Within r2SCAN+rVV10, Sr3ThSe7 in Imm2 is found to have a r2SCAN-BTE κ_l ∥ a at 300 K of 1.39 W/m·K, a b-axis lattice thermal conductivity at 300 K from the Boltzmann transport equation with r2SCAN of 1.07 W/m·K, a κ_ph ∥ c (300 K, BTE, r2SCAN) of 1.15 W/m·K, a phonon mean free path at which the normalized cumulative κ_L reaches 0.5 (BTE with r2SCAN, T = 300 K) of 18.3 nm, a κ_L (avg., isotopically pure, 300 K, r2SCAN-BTE) of 1.21 W/m·K and a four-phonon contribution to the total scattering rate of heat-carrying phonons at 300 K (BTE, r2SCAN) of 9.0 %.
MnPt5P in P4/mmm, No. 123 was studied in r2SCAN meta-GGA, where its magnetization M equals 0.67 Bohr magnetons per atom. Experimentally, it has a saturation moment per atom of 0.6414 μB (layered tetragonal, single crystal, in a saturating field, 2 K, magnetisation).